DFT results

According to PET-OMAD-S+D3(BJ) (machine-learned potential), Ga6Se5S in P3m1 (+1.6% uniaxial strain along [1-100]) has an atomic volume of 22.6 Å^3/atom.
According to r2SCAN meta-GGA, HfZr$_2$PbO$_8$ in No. 121 (remark: without LO-TO splitting) has a highest Γ-point phonon frequency of 687 cm^-1.
According to DFT (PBEsol), AgZnVO$_4$ in No. 82 (-0.8% (100) biaxial strain) has a total energy per atom referenced to zero strain of 0.420 meV per atom and an avg. in-plane stress (+ = tension) of -0.563 GPa.
According to RPA@r2SCAN, In2SeS in Cm has an E$_{form}$ of -0.66 eV/atom.
According to HSE06+D3(BJ), As$_2$O$_3$ in No. 62 has a calculated smallest valence-to-conduction band gap at the same k-point of 3.495 eV. Experiment gives As2O3 (monoclinic, P21/c) a band gap of 4.0 eV.
At the r2SCAN meta-GGA level, PbSn$_5$S$_6$ in No. 12 shows a lowest optical phonon frequency at Γ (imaginary shown as negative) of -83.58 cm^-1.
At the rev-vdW-DF2 level, HfTi$_3$Mo$_2$Pt$_2$ in No. 107 (+2.4% (110) biaxial strain) shows an atomic volume of 16.5 Å^3/atom.
At the DFT (PBEsol) level, CaNbP in P4/nmm (on the lattice of CaZrP) shows a ρλ figure of merit for c-axis transport of 24.22 10⁻¹⁶ Ω m².
At the DFT (PBEsol) level, YScAl2N4 in C2/m shows a bulk modulus B of 202 GPa.
At the GFN1-xTB (tight binding) level, GaAs in P42/mnm shows an atomic volume of 25.4 Å^3/atom. As measured, GaAs (F-43m) has a volume of 22.59 Å³/atom (diffraction).
At the DFT-LDA level, ZnTe in No. 181 shows an atomic volume of 24.0 Å^3/atom. In experiments on ZnTe (F-43m), the volume is 28.22 Å³/atom (diffraction).
According to WC, Ta$_2$NbGe$_6$ in No. 21 has a D(E) averaged from about 0.2 eV below to about 0.2 eV above E$_F$ of 0.400 states/eV per atom.
According to rigid-ion Morse (force field), cubic CaSiO3 perovskite in Pm-3m (+1.5% biaxial strain in the (110) plane) (remark: without LO-TO splitting) has a highest Γ-point phonon frequency of 828 cm^-1.
According to BEEF-vdW, Ba$_3$In$_2$O$_6$ in No. 139 (+1% (110) biaxial strain) has an atomic volume of 18.4 Å^3/atom. Experiment gives unstrained Ba3In2O6 (I4/mmm) a volume of 17.33 Å³/atom (diffraction).
According to DFT (PBEsol), Si$_5$CGe$_4$ in No. 160 (-3% strain applied along the [0001] axis) has a lowest optical phonon frequency at Γ (imaginary shown as negative) of 56.35 cm^-1.
According to HSE12, inverse Heusler Mn$_2$FeGa in No. 216 (-1% (001) biaxial strain) has a magnetization M of 2.90 μ_B/atom. Measurements on unstrained Mn2FeGa (tetragonal Heusler (D0_22-type), I4/mmm) find a saturation moment per atom of 0.1775 μB (5 K, magnetometry).